DFT results

Formula & Symmetry & Case & Method & Remark & Magnetic moment per atom [Bohr magnetons per atom] & observed \\
\hline
strontium iridium rhodium oxide SrIrRhO$_6$ & P312, No. 149 & - & PBEsol+SOC & doubtful & 0.0 & - \\
neodymium ruthenium silicide NdRuSi$_3$ & I4mm, No. 107 & - & DFT-r2SCAN & - & 0.6 & - \\
barium ruthenium aluminum oxide Ba$_2$RuAlO$_6$ & Fm-3m, No. 225 & +3% shear strain between [110] and [001] & rev-vdW-DF2 & not the ground state & 0.3 & - \\
HgMn$_4$S$_2$Te$_3$ & R3m, No. 160 & on the lattice of HgZn4S2Te3 & HISS & - & 2.0 & - \\
Fe3Se4 & Fd-3m & at 5 GPa & DFT-r2SCAN & - & 1.1 & Fe3Se4 (C2/m) at ambient pressure: saturation moment per atom = 0.1671 μB (powder, experimental value quoted from Tewari 2020) \\
Sr2Mn2OTe2F2 & I4/mmm & -1% uniaxial strain along [110] & r²SCAN+rVV10 & - & 0.0 & - \\
Pd$_4$Ni intermetallic & I4/mmm, No. 139 & - & DFT (LDA) & - & 0.4 & - \\
cadmium chromium fluoride CdCrF$_6$ & R-3, No. 148 & - & vdW-DF-cx & - & 0.2 & - \\
cadmium manganese sulfide CdMnS$_2$ & Pmm2, No. 25 & - & DFT-HSE06 & not the ground state & 1.2 & - \\
manganese(II) hexafluorotitanate & Fm-3m, No. 225 & - & DD-r²SCANH & - & 0.6 & - \\
manganese cobalt germanide MnCo$_2$Ge & Fm-3m, No. 225 & at 7.5 GPa & optB88-vdW+SOC & - & 1.2 & MnCo2Ge (Fm-3m) at ambient pressure: saturation moment per atom = 1.25 μB (polycrystal, 4.2 K, magnetisation at 70 kOe) \\
1T-chromium diselenide & - & - & HLE17 & - & 0.8 & - \\
TiWS$_2$Te$_2$ & P-6m2, No. 187 & +2% uniaxial strain along [11-20] & DFT-r2SCAN & doubtful: the cells may be in different spin or electronic states, so their differences needn't come from the stated change & 0.0 & - \\
Ti$_3$Pt$_2$Au intermetallic & P4/mmm, No. 123 & on the lattice of Sc3Pt2Au & revTPSS & - & 0.4 & - \\
RuHfK2O6 & Fm-3m & - & rev-vdW-DF2+SOC & - & 0.0 & - \\
calcium ruthenium lead oxide CaRuPb$_2$O$_6$ & R-3, No. 148 & - & DFT-PBEsol & - & 0.1 & - \\